Benchmark for CeAu4Zn2 (I4/mmm)

Lattice constant a
- expt.: 6.996 Å (single crystal, single-crystal X-ray diffraction)
- calculated, DFT (PBEsol): 6.905 Å

Lattice constant c
- expt.: 5.312 Å (single crystal, single-crystal X-ray diffraction)
- calculated, DFT (PBEsol): 5.277 Å